Computed values

DFT-r2SCAN predicts that monoclinic ordered Ta0.4Nb0.6C (C2/m, no. 12) has an E_f of -0.72 eV per atom.
PET-OMat-S (machine-learned potential) predicts that tetragonal Ni3Co4Mn (P-4m2, no. 115) (remark: without LO-TO splitting) has a highest optical phonon frequency at Γ of 270 cm⁻¹.
DFT-PBEsol predicts that orthorhombic MgPb2SSe2 (Immm, no. 71) has a calculated E_g^dir of 1.015 eV.
SevenNet-0 (machine-learned potential) predicts that monoclinic ordered Sn0.25Ge0.75Se0.25Te0.75 (Cm, no. 8) has an arithmetic mean of the Voigt and Reuss shear moduli of 15.50 GPa and a Hill-averaged Young's modulus of 39.70 GPa.
GFN1-xTB (tight binding) gives SiGe (Pmma) (+1.2% uniaxial strain along [001]) a cell volume per atom of 23.2 Å^3/atom.
DFT-r2SCAN gives cubic AlInO3 (Pm-3m, no. 221) a cell volume per atom of 9.9 Å^3/atom.
DFT (LDA) gives Co5C8 (F-43m) (remark: doubtful) an average DOS within approximately ±0.4 eV of the Fermi level of 0.598 states/eV per atom.
PW91 predicts that a sheet of WMoS4 (+1% uniaxial strain in its plane, at right angles to a shortest lattice vector) has a calculated E_g^dir of 1.778 eV.
PET-MAD-S 1.6 (machine-learned potential) gives trigonal MgGeN2 (magnesium germanium nitride) (P3m1, no. 156) a lowest optical phonon frequency at Γ (imaginary shown as negative) of 171.9 cm⁻¹.
DFT-PBEsol predicts that LaMnO3 (Pm-3m) has an E_f of -2.62 eV per atom. When LaMnO3 (Pnma) is measured, the formation enthalpy is -1425 kJ/mol (298.15 K, experimental standard enthalpy).
DFT-PBE predicts that InCu7O4 (C2/m) (-2% biaxial strain in the (100) plane) has a calculated E_g^dir of 0.474 eV.
DFT-PBE gives Mg6MnO8 (Fm-3m) (remark: doubtful) a calculated bandgap energy of 2.38 eV.
DFT (LDA) gives CuPt-ordered InGaAs2 (R3m) (+2.4% biaxial strain in the (0001) plane) an energy relative to the unstrained structure of 11.60 meV per atom and an average in-plane stress (tensile positive) of 2.977 GPa.
PBE+D4 predicts that Li2CdSiSe4 (I-4) (remark: doubtful) has a hole effective mass (harmonic mean over directions) of 1.149 m0.
DFT-PBEsol predicts that trigonal ordered Sc0.5Al0.25Ga0.25N (P3m1, no. 156) (-1.2% [1-100] uniaxial strain) has an a-axis lattice constant of 3.315 Å, a length of lattice vector c of 31.24 Å, a density of 4.035 g/cm³, a mean nearest-neighbour distance of 1.958 Å, a shortest Ga nearest-neighbour distance of 1.949 Å and a longest Ga–neighbour distance in the first coordination sphere of 2.002 Å.
DFT-PBEsol predicts that trigonal AlBN2 (P3m1, no. 156) (+2.4% [0001] uniaxial strain, lateral dimensions fixed) has a calculated E_g^dir of 4.625 eV.
DFT-PBE predicts that orthorhombic Ni3SiC (Cmcm, no. 63) has an E_f of -0.02 eV per atom.
DFT-PBEsol gives rhombohedral Pb3Si3N8 (R3, no. 146) an E_f of 0.15 eV per atom.
DFT-PBEsol gives trigonal TiTa2C3 (P-3m1, no. 164) (lattice fixed to that of Hf2TiC3) a calculated bandgap energy of 0.00 eV.
DFT-PBEsol gives tetragonal ordered BaZr0.5Ti0.5O3 (P4/mmm, no. 123) a density of 6.195 g/cm³, a mean nearest-neighbour distance of 2.171 Å, an a-axis lattice constant of 4.100 Å, a length of lattice vector c of 8.129 Å and an average distance from the Zr site to its 6 nearest neighbors of 2.076 Å.
DFT-PBEsol gives Ba2HfPbO6 (P4/mmm) an E_f of -2.63 eV per atom.
DFT (LDA) predicts that tetragonal InCsS2 (I-42d, no. 122) has an electron effective mass of 0.33 m0.
PET-OMAD-S (machine-learned potential) gives rhombohedral ZnSiN2 (zinc silicon nitride) (R3m, no. 160) an arithmetic mean of the Voigt and Reuss shear moduli of 91.39 GPa, a Hill-averaged Young's modulus of 234.8 GPa, a stiffness matrix element C11 of 326.0 GPa, a stiffness matrix element C12 of 114.3 GPa, a stiffness matrix element C13 of 97.71 GPa and a stiffness matrix element C33 of 363.1 GPa.
optB86b-vdW predicts that LiAu6Cd (P4/mmm) has an average DOS within approximately ±0.2 eV of the Fermi level of 0.313 states/eV per atom.
MACE-MPA-0 (machine-learned potential) gives tetragonal ordered Sn0.5Si0.5C (P-4m2, no. 115) (lattice fixed to that of GeSiC2) (remark: without LO-TO splitting) a highest optical phonon frequency at Γ of 798 cm⁻¹.
DFT-PBE gives Al3V3N8 (P-6) (+1.6% uniaxial strain along [1-100], other dimensions held) a calculated bandgap energy of 0.00 eV.
DFT-r2SCAN gives tetragonal TlTh2 (I4/mcm, no. 140) a lowest optical phonon frequency at Γ (imaginary shown as negative) of 42.60 cm⁻¹.
DFT-PBEsol gives monoclinic Nb2TaK3O9 (Cm, no. 8) a calculated E_g^dir of 2.375 eV.
HSE06@PBE gives HfZrSi2O8 (I-4m2) (+2% biaxial strain in the (110) plane) a calculated E_g^dir of 7.298 eV.
DFT-PBEsol predicts that a sheet of SnS2 (stannic sulfide) has an IP of 6.76 eV.
MEAM (force field) gives 4H diamond (carbon) (P63/mmc, no. 194) an arithmetic mean of the Voigt and Reuss shear moduli of 298.8 GPa, a Hill-averaged Young's modulus of 732.1 GPa, a stiffness matrix element C11 of 895.1 GPa, a stiffness matrix element C12 of 352.6 GPa, a stiffness matrix element C13 of 44.27 GPa and a stiffness matrix element C33 of 1327 GPa. In experiments on C (diamond, Fd-3m), the shear modulus is 535.7 GPa and the Young's modulus is 1200 GPa (natural diamond).
PBE+D3(BJ) gives InGaAsBi (Pmm2) an E_f of -0.03 eV per atom.